DFT results

1. ordered CdSe<sub>0.5</sub>S<sub>0.5</sub> (P-4m2, No. 115): HSE06@PBE computed widest gap near the Fermi level 1.713 eV, computed gap between filled and empty levels 1.713 eV
2. Cs<sub>2</sub>BiSbO<sub>4</sub> (C2, No. 5), N-for-O substitution (next to 1 Sb), dopant: N, 6.25%: rSCAN computed widest gap near the Fermi level 1.680 eV, computed gap between filled and empty levels 0.764 eV
3. CsSbS<sub>2</sub> (P2<sub>1</sub>/c, No. 14): DFT (PBE) computed widest gap near the Fermi level 1.719 eV, computed gap between filled and empty levels 1.719 eV
4. ordered WSe<sub>1.25</sub>S<sub>0.75</sub> (Cm, No. 8), neutral S antisite on the W site (site 4 of 4), simulation box of 24 atoms: GFN1-xTB (tight binding) computed widest gap near the Fermi level 0.318 eV, computed gap between filled and empty levels 0.066 eV
5. KBa2AsBr2 (Amm2, #38), Sr dopant on a Ba site, 1 in 8: PW91 computed widest gap near the Fermi level 1.263 eV, computed gap between filled and empty levels 1.263 eV
6. ordered In<sub>0.25</sub>Ga<sub>0.75</sub>Se<sub>0.75</sub>S<sub>0.25</sub> (P3m1, No. 156), As-for-Se substitution (site 3 of 3), 1 of 12 replaced: PBE+D3(BJ) (remark: doubtful: the moment doesn't fit the electron count, so bands are partly filled on this k-mesh) computed widest gap near the Fermi level 0.296 eV, computed gap between filled and empty levels 0.000 eV
7. ordered Sn<sub>0.25</sub>Si<sub>0.25</sub>Ge<sub>0.5</sub> (I-42d, No. 122), neutral Ge antisite on the Sn site, 32-atom simulation cell, -3% equibiaxial strain parallel to (001): HSE06@PBE computed widest gap near the Fermi level 0.640 eV, computed gap between filled and empty levels 0.640 eV
8. ordered Cd<sub>0.5</sub>Zn<sub>0.5</sub>S (P3m1, No. 156): DFT (PBE) computed widest gap near the Fermi level 1.308 eV, computed gap between filled and empty levels 1.308 eV
9. ordered Ga<sub>0.625</sub>Al<sub>0.375</sub>Se<sub>0.75</sub>S<sub>0.25</sub> (P3m1, No. 156), neutral vacant Se site (site 6 of 6), simulation box of 48 atoms: HSE06@PBE computed widest gap near the Fermi level 1.171 eV, computed gap between filled and empty levels 1.171 eV
10. ScSnSbTe<sub>4</sub> (R3m, No. 160): revTPSS computed widest gap near the Fermi level 0.453 eV, computed gap between filled and empty levels 0.453 eV
11. GaAl2N3 (P3m1): revPBE computed widest gap near the Fermi level 3.086 eV, computed gap between filled and empty levels 3.086 eV; vs expt.: GaAl2N3 (alloy, P63mc): band gap = 4.87 eV (film, optical transmittance and reflectance)
12. AgCuS (Cmcm, No. 63): HSE06+D3(BJ) computed widest gap near the Fermi level 1.090 eV, computed gap between filled and empty levels 1.090 eV; vs expt.: AgCuS (room-temperature orthorhombic (beta), Cmc21): band gap = 0.9 eV (optical diffuse reflectance)
13. Al<sub>2</sub>GaP<sub>3</sub> (P3m1, No. 156), neutral Al interstitial, simulation box of 24 atoms: rSCAN computed widest gap near the Fermi level 0.798 eV, computed gap between filled and empty levels 0.000 eV
14. HfTiO4 (Pc), neutral O vacancy (site 1 of 4), 24-atom cell: DFT (PBE) computed widest gap near the Fermi level 2.282 eV, computed gap between filled and empty levels 0.646 eV; vs expt.: HfTiO4 (orthorhombic, Pbcn): optical gap = 3.42 eV (film, as deposited, indirect allowed transition, XPS Hf:Ti 0.48:0.52, optical absorption)
15. ordered KCl<sub>0.8</sub>I<sub>0.2</sub> (C2/m, No. 12), neutral vacant Cl site (site 1 of 2), simulation box of 30 atoms: DFT (r2SCAN) computed widest gap near the Fermi level 2.761 eV, computed gap between filled and empty levels 0.513 eV
16. SnPtS<sub>4</sub> (C2/m, No. 12), As-for-S substitution (next to 2 Pt and 1 Sn), 1 of 24 replaced: PBE0 (remark: doubtful) computed widest gap near the Fermi level 1.192 eV, computed gap between filled and empty levels 1.192 eV